Computed values

PBEsol gives Y on the Yb site (Y_{Yb}) (9-fold site) in Yb5Ag3 (Fmmm) (site fraction 1/20) an a-axis length of 10.85 Å, a unit cell dimension b of 10.87 Å, a cell length c of 14.15 Å, a ⟨dNN⟩ (dopant site, 9-fold coordination) of 3.296 Å and a per-atom volume change ΔV/V0 of -0.157 %.
r2SCAN predicts that Cd on the Nb site (Cd_{Nb}) in monoclinic AlNbO4 (16.7% Cd doping) has an a-axis length of 12.19 Å, a unit cell dimension b of 3.783 Å, a cell length c of 6.554 Å, a ⟨dNN⟩ (dopant site, 6-fold coordination) of 2.208 Å and a per-atom volume change ΔV/V0 of 2.052 %.
r2SCAN predicts that Pt on the Ni site (Pt_{Ni}) in ScNi6Si6 (P6/mmm) (5.56% Pt doping) (remark: doubtful: the cells may differ in a second way, such as a distortion that only some of them made, so their differences needn't come from the stated change) has an a-axis length of 4.923 Å, a cell length c of 7.563 Å, a ⟨dNN⟩ (dopant site, 10-fold coordination) of 2.548 Å and a per-atom volume change ΔV/V0 of 1.686 %.
PBEsol gives PtNi4Cu4 (I4/mmm) an a-axis length of 7.582 Å, a cell length c of 3.539 Å, a ρ of 11.17 g/cm³, a mean NN distance of 2.484 Å and a minimum atomic pair distance r_min of 2.462 Å.
r2SCAN predicts that Ag2MnGeS4 (I-4) has an a-axis length of 5.735 Å and a cell length c of 10.73 Å.
r2SCAN gives CrIrNi (P2_1/m) an a-axis length of 4.454 Å, a unit cell dimension b of 4.168 Å, a cell length c of 4.470 Å, a ρ of 13.98 g/cm³, a mean NN distance of 2.502 Å and a conventional-cell β of 119.9 deg.
r2SCAN predicts that Ta substituting for Zr in Rb2Ag2ZrS2Se2 (C2) (1 in 4) has an a-axis length of 6.168 Å, a unit cell dimension b of 13.85 Å, a cell length c of 6.110 Å, a ⟨dNN⟩ (dopant site, 4-fold coordination) of 2.399 Å and a per-atom volume change ΔV/V0 of -0.459 %.
Measurements on KAuCl4 (P21/c) find a = 8.619, b = 6.35, c = 12.169 Å (178 K, X-ray diffraction, on the paper's own axes). r2SCAN predicts that KAuCl4 (P2_1/c) has an a-axis length of 8.736 Å, a unit cell dimension b of 6.394 Å and a cell length c of 12.23 Å.
r2SCAN predicts that P on the Si site (P_{Si}) (site 4 of 8) in SnGeSi4 (Pm) (site fraction 1/16) has an a-axis length of 6.949 Å, a unit cell dimension b of 4.007 Å, a cell length c of 9.776 Å, a ⟨dNN⟩ (dopant site, 4-fold coordination) of 2.483 Å and a per-atom volume change ΔV/V0 of -0.379 %.
r2SCAN predicts that Cd substituting for Sn in cubic BaSnO3 (Pm-3m) (1 in 8) has an a-axis length of 4.162 Å, a ⟨dNN⟩ (dopant site, 6-fold coordination) of 2.188 Å and a per-atom volume change ΔV/V0 of 2.236 %.
r2SCAN+D3(BJ) gives N on the S site (N_{S}) (site 6 of 8) in Mo2VReS8 (Cm) (site fraction 1/16) an a-axis length of 24.60 Å, a unit cell dimension b of 3.138 Å, a cell length c of 5.430 Å, a ⟨dNN⟩ (dopant site, 3-fold coordination) of 2.015 Å and a per-atom volume change ΔV/V0 of -1.522 %.
r2SCAN gives Tl4SSe (C2/m) an a-axis length of 14.20 Å, a unit cell dimension b of 4.323 Å, a cell length c of 7.486 Å, a ρ of 7.891 g/cm³, a mean NN distance of 2.957 Å and a conventional-cell β of 121.8 deg.
r2SCAN gives CoCuAl (P3m1) an a-axis length of 2.641 Å and a cell length c of 6.084 Å.
PBEsol predicts that Ni on the Au site (Ni_{Au}) (4-fold site) in BaAu2GaAl (Cmme) (site fraction 1/12) has an a-axis length of 6.527 Å, a unit cell dimension b of 6.496 Å, a cell length c of 10.31 Å, a ⟨dNN⟩ (dopant site, 4-fold coordination) of 2.454 Å and a per-atom volume change ΔV/V0 of -1.219 %.
HSE06 gives Nb substituting for Y in YScO3 (Pnma) (12.5% Nb) an a-axis length of 5.673 Å, a unit cell dimension b of 7.933 Å, a cell length c of 5.389 Å, a ⟨dNN⟩ (dopant site, 6-fold coordination) of 2.231 Å and a per-atom volume change ΔV/V0 of -0.584 %.
HSE06 predicts that Ge7Si5 (Pm) has an a-axis length of 6.821 Å, a unit cell dimension b of 3.944 Å and a cell length c of 9.652 Å.
r2SCAN predicts that a 2D sheet of Sc2Bi2Sb2Te9 has an a-axis length of 4.251 Å, a unit cell dimension b of 11.38 Å and a thickness t measured between outermost atomic centres of 7.621 Å.
r2SCAN gives Rh2ZnSn4 (R-3m) an a-axis length of 4.334 Å, a cell length c of 26.84 Å, a ρ of 8.509 g/cm³, a mean NN distance of 2.648 Å and a minimum atomic pair distance r_min of 2.565 Å.
r2SCAN predicts that Cd on the In site (Cd_{In}) in antiperovskite Ni3InN (site fraction 1/8) has an a-axis length of 3.834 Å, a ⟨dNN⟩ (dopant site, 12-fold coordination) of 2.731 Å and a per-atom volume change ΔV/V0 of -0.217 %.
r2SCAN predicts that ZrTi3N (Pm-3m) has an a-axis length of 4.239 Å.
Experiment gives SmB2C2 (P4/mbm) c = 3.696 Å (polycrystal, powder X-ray diffraction). PBEsol gives SmB2C2 (P4/mbm) an a-axis length of 5.354 Å, a cell length c of 3.706 Å, a ρ of 6.126 g/cm³, a mean NN distance of 1.767 Å and a minimum atomic pair distance r_min of 1.525 Å.
r2SCAN gives Ga2Al10SiAs5Sb6 (P3m1) (intermediate pair configuration) an a-axis length of 8.343 Å, a cell length c of 20.74 Å and a minimum distance between the two silicon atoms of 5.809 Å.
r2SCAN gives Mg2Y3Au3In (Amm2) an a-axis length of 3.979 Å, a unit cell dimension b of 13.24 Å, a cell length c of 7.736 Å, a ρ of 8.322 g/cm³, a mean NN distance of 2.884 Å and a minimum atomic pair distance r_min of 2.720 Å.
r2SCAN gives Ti4Ni2P3 (Amm2) an a-axis length of 3.460 Å, a unit cell dimension b of 10.77 Å, a cell length c of 6.315 Å, a ρ of 5.668 g/cm³, a mean NN distance of 2.395 Å and a minimum atomic pair distance r_min of 2.302 Å.